Compound & Symmetry & Case & Functional & Remark & Calculated VBM–CBM gap [eV] & observed \\
\hline
FeSi-type RuSi & P213 & -1.5% uniaxial strain along [001] & HSE & - & 0.7 & unstrained RuSi (P213): band gap 0.26 eV (electrical transport) \\
B$_{4}$PAsSb$_{2}$ & R3m & uniaxially strained by +0.5% along [11$\bar{2}$0] & v2-sregTM & - & 0.5 & - \\
AgF$_{3}$ & R$\bar{3}$c & - & HSE & doubtful & 0.0 & - \\
Hg$_{7}$Se$_{6}$Te & R3m & at 1 GPa & HSE & - & 0.0 & - \\
TiO$_{2}$(B) & - & uniaxially strained by +1% along [010] & HSE & - & 4.3 & TiO2 (TiO2 (B), C2/m): band gap 3.0 eV (n-type) \\
MgCaSeS & Amm2 & uniaxially strained by -3.6% along [010] & HSE & - & 3.5 & - \\
Sr2Sb2O5 & C2/m & - & HSE & - & 2.6 & - \\
Mn$_{3}$FeB$_{2}$ & Fmm2 & biaxial ε$_{∥}$ = +1%, (001) plane & HSE12s & - & 0.0 & - \\